Simulation summary

Task: estimate the HSE result for orthorhombic LaIn₂ [Cmmm, orthorhombic].
Answer: enthalpy of formation -0.6 eV atom⁻¹

Task: estimate the GGA-PBEsol result for fct iron platinum.
Answer: enthalpy of formation -0.2 eV atom⁻¹
Experimentally, it has a formation enthalpy of -45.9 kJ/mol (give or take 0.02).

Q: What does HSE give for RbZn2I5 [C2]?
A: The enthalpy of formation is -1.0 eV atom⁻¹.

Task: estimate the r2SCAN+rVV10 result for orthorhombic cadmium orthosilicate (Cd₂SiO₄) [Pbam, orthorhombic] (remark: doubtful: it includes the strain energy of another functional's geometry).
Answer: enthalpy of formation -2.0 eV atom⁻¹

Q: What does r²SCAN give for monoclinic CrFeIr₂ [P2/m, monoclinic] (remark: doubtful: it includes the strain energy of another functional's geometry)?
A: The enthalpy of formation is -0.1 eV atom⁻¹.

Q: What does r2SCAN+D3(BJ) give for trigonal CaAl₂SnO₆ [P3̄m1, trigonal]?
A: The enthalpy of formation is -2.7 eV atom⁻¹.

Q: What does r²SCAN give for Sr4CdS5 [I4/m]?
A: The enthalpy of formation is -2.1 eV atom⁻¹.

Q: What does HSE give for orthorhombic Cd₃ZnO₄ [Cmmm, orthorhombic] (remark: doubtful: it includes the strain energy of another functional's geometry)?
A: The enthalpy of formation is -1.1 eV atom⁻¹.

Q: What does MS-B86bl give for trigonal Cd₃HfRh₈ [P3m1, trigonal] (remark: doubtful: it includes the strain energy of another functional's geometry)?
A: The enthalpy of formation is -0.2 eV atom⁻¹.

Task: estimate the MS-B86bl result for tetragonal VNi [I4₁/amd, tetragonal] (remark: doubtful: it includes the strain energy of another functional's geometry).
Answer: enthalpy of formation -0.1 eV atom⁻¹

Task: estimate the LDA result for hexagonal Hf₆MnAsP [P6̄, hexagonal] (ferromagnetic) (remark: doubtful: it includes the strain energy of another functional's geometry).
Answer: enthalpy of formation -0.7 eV atom⁻¹

Q: What does vdW-DF3-opt1 give for hexagonal Y₃CuAg₂Sn₃ [P6̄2m, hexagonal] (remark: doubtful: it includes the strain energy of another functional's geometry)?
A: The enthalpy of formation is -0.6 eV atom⁻¹.